DFT results

TM gives CdGaAlSTeSe<sub>2</sub> in #1 a formation energy referenced to the P1 phases of CdGaAlSSe<sub>3</sub> and CdGaAlSTe<sub>3</sub> of 8.684 meV atom⁻¹.
vdW-DF gives Bi<sub>3</sub>S<sub>3</sub>O<sub>2</sub> in #139 (remark: doubtful: it includes the strain energy of another functional's geometry) a formation energy from the elements of -0.87 eV per atom.
DFT (r2SCAN) gives VS2 in Pa-3 (on the lattice of MnS2) (remark: without LO-TO splitting) a highest phonon wavenumber at q = 0 (without LO–TO splitting) of 476 1/cm. Measurements on unstrained VS2 (P-3m1) find a highest zone-centre phonon of 390 cm⁻¹ (powder, 5 K, far-infrared absorption in a CsI pellet).
SevenNet-0 (machine-learned potential) predicts that Ba<sub>2</sub>Ag<sub>5</sub>BiSe<sub>5</sub>S in #8 has an average volume per atom of 26.6 Å3/atom.
DFT (r2SCAN) gives TiNbRu<sub>2</sub> in #123 an average DOS within approximately ±0.2 eV of the Fermi level of 0.950 states/eV per atom and a mean carrier speed at the Fermi energy of 3.340 10⁵ m/s.
r2SCAN+D3(BJ) predicts that YHSeS in #6 has an electron effective mass of 1.15 m_0.
DFT (PBEsol) gives CaZnAsF in P4/nmm (remark: doubtful) a static k value of 20.0.
DFT (r2SCAN) predicts that BaYCuSe<sub>3</sub> in #63 (-3% biaxial strain parallel to (001), zero out-of-plane strain) has a mean nearest-neighbour distance of 2.630 angstrom, a smallest first-neighbour distance of selenium of 2.447 angstrom and a maximum distance from Se to its first-shell neighbors of 2.810 angstrom.